First-principles data

Task: estimate the HSE06 result for KB2TaO6 in Pmn21.
Answer: calculated largest energy gap near the Fermi level 5.290 eV and calculated energy gap between occupied and unoccupied states 5.290 eV

Q: What does PBEsol give for a substitutional Ge impurity at the In site (Ge_{In}) (site 1 of 2) in Al3Ga3In2P8 in Pm, #6 (1 of 4 replaced)?
A: The substitutional energy is 0.96 eV.

Q: What does LDA give for ScRbTe2(11-20) surface in R-3m, #166 (film thickness 6.4 Å)?
A: The ionization potential is 4.12 eV.

Q: What does PBEsol give for Al3As2Sb(10-10) surface in P6_3mc, #186 (film thickness 7.1 Å)?
A: The calculated band gap is 0.91 eV.

Q: What does HSE06 give for neutral interstitial Mg (Mg_{i}) in Ir4Mg8Sr in I4/mmm, #139 (52-atom supercell, referenced to the pure elements) (remark: doubtful: it includes the strain energy of another functional's geometry)?
A: The ΔE_f is 2.11 eV.

Task: estimate the PBEsol result for a substitutional S impurity at the As site (S_{As}) (site 3 of 4) in Al4As3Sb in Cm, #8 (1 of 12 replaced).
Answer: substitutional energy 0.12 eV

Q: What does r²SCAN+SOC give for La2Pd6B in P-3m1?
A: The density of states within about 0.2 eV of the Fermi energy is 0.263 states/eV per atom.

Task: estimate the r²SCAN+D3(BJ)-ATM result for the (101) surface of RuIrCu in P4/nmm (10.4 Å film).
Answer: WF 4.69 eV

Task: estimate the HSE12s+SOC result for the (010) surface of YTaN2 in Pnma (4.8 Å film).
Answer: density of states within about 0.2 eV of the Fermi energy 0.441 states/eV per atom

Task: estimate the LDA result for BiYO3(10-11) surface in R-3, #148 (film thickness 9.8 Å).
Answer: calculated lowest direct band-gap energy E_dir 2.738 eV
Experiment gives BiYO3 (defective fluorite-type cubic, Fm-3m) a smallest direct gap of 3.6 eV (film, spectroscopic ellipsometry and optical transmission).

Task: estimate the HSE06 result for neutral C at an interstitial site (C_{i}) in Y5Ge3 in Fmmm, #69 (32-atom host supercell).
Answer: density of states within about 0.4 eV of the Fermi energy 0.527 states/eV per atom

Q: What does r²SCAN give for a substitutional Pb impurity at the In site (Pb_{In}) in InLa2CaO in P2/m, #10 (1 of 6 replaced)?
A: The density of states within about 0.4 eV of the Fermi energy is 0.585 states/eV per atom.

Q: What does r²SCAN give for Al8P5Bi3 in Pm, #6?
A: The mean atomic volume is 24.2 Å³ per atom.

Q: What does vdW-DF2 give for CrLiCs2Br6(10-10) surface in P-3m1, #164 (film thickness 12.9 Å)?
A: The maximum local spin moment is 2.848 μB.

Task: estimate the HSE06 result for AgY2Se(110) surface in Cmcm, #63 (film thickness 11.7 Å) (remark: doubtful: it includes the strain energy of another functional's geometry).
Answer: specific surface energy 1.12 J/m2

Q: What does r²SCAN give for a neutral Zr vacancy in HfZrC in P3m1 (27-atom cell)?
A: The average outward relaxation of the first-neighbor shell around the defect is 0.127 Å and the largest atomic shift in the host crystal is 0.128 Å.

Task: estimate the PBEsol result for GaInPAs(100) surface in Pmm2, #25 (film thickness 10.1 Å).
Answer: specific surface energy 0.64 J/m2

Task: estimate the LDA result for ScYN2(110) surface in I4_1/amd, #141 (film thickness 16.6 Å).
Answer: electron affinity χ 3.03 eV

Q: What does DD-PBE0 give for a neutral Sn-on-S antisite (Sn_{S}) (site 2 of 2) in Sn3PS4F3 in R3, #146 (33-atom host supercell)?
A: The calculated largest energy gap near the Fermi level is 1.557 eV and the calculated energy gap between occupied and unoccupied states is 1.557 eV.

Task: estimate the BEEF-vdW result for Pd4Sr2P3 in I-4m2, #119.
Answer: density of states within about 0.4 eV of the Fermi energy 0.441 states/eV per atom

Task: estimate the OFR2 result for SnGe5Si2 in Amm2.
Answer: calculated energy gap between occupied and unoccupied states 0.000 eV

Q: What does HSE06 give for Ge substituting for Si (site 2 of 2) in SiO2 in Cc (1 in 16)?
A: The calculated largest energy gap near the Fermi level is 7.159 eV and the calculated energy gap between occupied and unoccupied states is 7.159 eV.
Measurements on undoped SiO2 (phase not stated) find a band gap of 9.0 eV (indirect).

Task: estimate the r²SCAN result for Mg substituting for Sr in orthorhombic SrSnO3 in Pnma (1 in 8).
Answer: a-axis lattice constant 5.684 Å, unit-cell parameter b 8.079 Å, length of lattice vector c 5.671 Å, mean distance between the dopant and its 8 nearest neighbours 2.604 Å and relative change in volume per atom -1.770 %

Q: What does PBEsol give for Zn6TiZr5(010) surface in Cmmm, #65 (film thickness 20.7 Å)?
A: The specific surface energy is 1.91 J/m2.